crystal; space group; observed; functional; result
CuAl2-type Fe2B; -; volume = 9.24 Å³/atom (diffraction); DFT-HSE06; volume 9.6 Å³ per atom
tetragonal SrMoO4; -; -; DFT-r2SCAN; cohesive energy 5.89 eV per atom
monoclinic Cl1 I1; #14; volume = 35.72 Å³/atom (diffraction); DFT-PBEsol; volume 35.8 Å³ per atom
rhombohedral P2 S6 Sn1; #146; -; rVV10; volume 23.1 Å³ per atom